[mBJ] GeC3O8 in C2, +3% uniaxial strain along [100], other dimensions held: theoretical band gap = 6.71 eV
[BLYP] CaAu2Si2 in I4/mmm (remark: doubtful: it includes the strain energy of another functional's geometry): formation energy = -0.41 eV/atom
[CHGNet 0.3.0+D3(BJ) (machine-learned potential)] theta-Al2O3 in C2/m: volume = 9.4 Å³/atom; vs expt.: volume 9.37 Å³/atom (diffraction)
[WC] CdI2, 2D form, biaxially strained in plane by +0.75%: ionization energy = 6.32 eV
[GGA-PBE] Ca3Al2N4 in C2/c, -2% uniaxial strain parallel to [001]: longest distance from Al to its first shell of neighbours = 1.986 Å, mean transverse strain = 0.516 %
[GGA-PBEsol] GaY3N4 in P-43m: density = 5.065 g/cm³, mean distance to the nearest neighbour = 2.112 Å, lattice constant a = 5.049 Å, mean distance from the Y site to its 4 nearest neighbours = 2.241 Å
[GGA-PBEsol] In3AlN4 in R3m, under biaxial strain of -3% in the (10-10) plane: lattice constant c = 32.75 Å, density = 6.456 g/cm³, mean distance to the nearest neighbour = 2.027 Å, shortest distance from N to its first shell of neighbours = 1.841 Å, longest distance from N to its first shell of neighbours = 2.149 Å, strain normal to the (10-10) plane = 2.817 %
[PET-MAD-S 1.6 (machine-learned potential)] Al3PAsSb in P3m1, at 8 GPa: lowest optical phonon at the zone centre (negative if imaginary) = 49.42 cm⁻¹
[GGA-PBEsol] Cs2Ba2Cl3Br3 in Pmm2 (remark: doubtful): hole mass (harmonic mean over directions) = 2.207 m_e
[GGA-PBEsol] Sn2Si5Ge7 in Imm2, ordered Imm2 structure with 29% unlike-atom pairs: bulk modulus = 70 GPa
[GGA-PBEsol] Lu2GaInO6 in P-6m2 (remark: doubtful: it includes the strain energy of another functional's geometry): formation energy = -2.78 eV/atom
[r²SCAN] BiSbO4 in Cmmm: hole mass (harmonic mean over directions) = 0.703 m_e
[GGA-PBE] Ti3Hf in P6_3/mmc, fixed Ti3Al cell: density of states within about 0.2 eV of the Fermi level = 0.995 states/eV per atom
[WC] rhombohedral BiAlO3 in R3c: volume = 11.0 Å³/atom
[r²SCAN] CdPb2Te3 in P-3m1: theoretical band gap = 0.34 eV
[GGA-PBE] spinel MnCr2O4: theoretical band gap = 1.22 eV; vs expt.: band gap 2.5 eV (single crystal, 10 K, optical conductivity onset from reflectivity)
[GGA-PBEsol] Au3In4 in I4/mmm: volume = 20.9 Å³/atom
[r²SCAN] GaN in P-6m2: formation energy = 0.34 eV/atom; vs expt.: GaN (P63mc): formation enthalpy -130 kJ/mol, or -0.67 eV per atom (a quantity whose measured values have been debated)
[GGA-PBE] Ti2Si3C5 in R3m (remark: doubtful): static dielectric constant = 19.2
[PET-OMAD-S (machine-learned potential)] Pd3PtAl3Ge in R3, under biaxial strain of +0.8% in the (0001) plane: energy relative to the unstrained cell = 1.372 meV/atom, mean in-plane stress, positive in tension = 1.889 GPa
[CHGNet 0.3.0 (machine-learned potential)] Cd3F2Br2Cl2 in Fmmm, ε = +1% along [001], all other strain components zero: energy relative to the unstrained cell = 0.476 meV/atom, uniaxial stress, positive in tension = 0.557 GPa
[MACE-MPA-0 (machine-learned potential)] VO2(R), -1.2% uniaxial strain parallel to [001]: energy relative to the unstrained cell = 0.968 meV/atom, uniaxial stress, positive in tension = -2.377 GPa
[r2SCAN+D3(BJ)] 3R-GaSe: bulk modulus = 31 GPa; vs expt.: GaSe (P-6m2): bulk modulus 28.6 GPa (the Reuss average, which is a lower bound, from measured elastic constants)
[r²SCAN] SnSe2 in I-42d, fixed SnS2 cell: mean distance to the nearest neighbour = 2.528 Å, mean distance from the Se site to its 2 nearest neighbours = 2.528 Å
[GGA-PBE] kalsilite (KAlSiO4) in P6_3, under biaxial strain of +1% in the (0001) plane: energy relative to the unstrained cell = 1.057 meV/atom, mean in-plane stress, positive in tension = 1.084 GPa
[GGA-PBE] Ti4WC5 in R-3m, under biaxial strain of +1.6% in the (0001) plane: density of states within about 0.2 eV of the Fermi level = 0.273 states/eV per atom, energy relative to the unstrained cell = 9.078 meV/atom, mean in-plane stress, positive in tension = 8.762 GPa
[GGA-PBEsol] NbSSe in P3m1, +2.4% (0001) biaxial strain, out-of-plane dimension fixed (remark: doubtful): density of states within about 0.4 eV of the Fermi level = 0.720 states/eV per atom
[LDA] YScSi2O7 in C2, under biaxial strain of +1.5% in the (001) plane (remark: doubtful): hole mass (harmonic mean over directions) = 2.201 m_e
[GGA-PBE] InP in P6_3/mmc: volume = 21.6 Å³/atom; vs expt.: InP (F-43m): volume 25.27 Å³/atom (diffraction)
[PW91+SOC] TiTaO4 in Cmmm: density of states within about 0.2 eV of the Fermi level = 0.522 states/eV per atom, largest spin moment on one atom = 0.385 μB
[GGA-PBEsol] Li2BiVO6 in R3: formation energy = -1.79 eV/atom
[PET-MAD-S 1.6 (machine-learned potential)] BaHfSiCl in R3m (remark: without LO-TO splitting): highest zone-center phonon frequency = 301 cm-1